First-principles data

D022 VPt3 was studied in optB88-vdW, where its net magnetic moment μ equals 0.2 Bohr magnetons per atom. In experiments on VPt3 (I4/mmm), the saturation moment per atom is 0.025 μB (4.2 K, high-field magnetization to 150 kOe). MgCuZn3O5 [Imm2] was studied in DFT (r2SCAN), where its net magnetic moment μ equals 0.1 Bohr magnetons per atom. Within r2SCAN+SOC, tetragonal PdNi2Ga [P4/mmm] (+1.6% (110) biaxial strain) is found to have a net magnetic moment μ of 0.2 Bohr magnetons per atom. rhombohedral cesium hexafluoroosmate(V) [R-3] (-3% strain applied along the [1-100] axis) was studied in DFT (PBEsol), where its net magnetic moment μ equals 0.4 Bohr magnetons per atom. orthorhombic Ta2AlCo5 [C222] (-1.2% strain applied along the [100] axis) was studied in optB86b-vdW, where its net magnetic moment μ equals 0.2 Bohr magnetons per atom. orthorhombic LaCo [Cmcm] was studied in optB86b-vdW, where its net magnetic moment μ equals 0.3 Bohr magnetons per atom. Within MVS, MoPtS2Te2 [P3m1] is found to have a net magnetic moment μ of 0.4 Bohr magnetons per atom. Within DFT (r2SCAN), tetragonal Sr8CoIrAu2 [I4/mmm] (remark: doubtful: the cell isn't fully relaxed) is found to have a net magnetic moment μ of 0.1 Bohr magnetons per atom. orthorhombic NbAgCo2Ni2 [Imm2] was studied in hybrid DFT (HSE06), where its net magnetic moment μ equals 0.7 Bohr magnetons per atom. Within LDA (VWN), tetragonal V2Co3 [I4/mmm] (remark: doubtful) is found to have a net magnetic moment μ of 0.4 Bohr magnetons per atom. rhombohedral V3MoO6 [R3] was studied in hybrid DFT (HSE06) (remark: doubtful), where its net magnetic moment μ equals 0.3 Bohr magnetons per atom. CoMoN2 [P63/mmc] was studied in optB88-vdW+SOC, where its net magnetic moment μ equals 0.7 Bohr magnetons per atom. Within DFT (PBEsol), Fe3Ge [Pm-3m] (-2% uniaxial strain along [111]) is found to have a net magnetic moment μ of 1.6 Bohr magnetons per atom. Measurements on unstrained Fe3Ge (cubic, Pm-3m) find a saturation moment per atom of 1.65 μB. hexagonal tricobalt nitride [P6322] (-2.25% (11-20) biaxial strain) was studied in hybrid DFT (HSE06) (remark: doubtful: the cell isn't fully relaxed), where its net magnetic moment μ equals 1.6 Bohr magnetons per atom. rhombohedral lanthanum ferrite ((0001) in-plane biaxial strain of +2.4%, no out-of-plane cell relaxation) was studied in DFT (PBEsol), where its net magnetic moment μ equals 0.6 Bohr magnetons per atom. In experiments on unstrained LaFeO3 (orthorhombic perovskite, Pnma), the saturation moment per atom is 0.0088 μB (single crystal, in a saturating field, weak ferromagnetic moment of canted antiferromagnet, bulk). Within HISS, monoclinic Eu4PtPd [C2/m] is found to have a net magnetic moment μ of 4.7 Bohr magnetons per atom.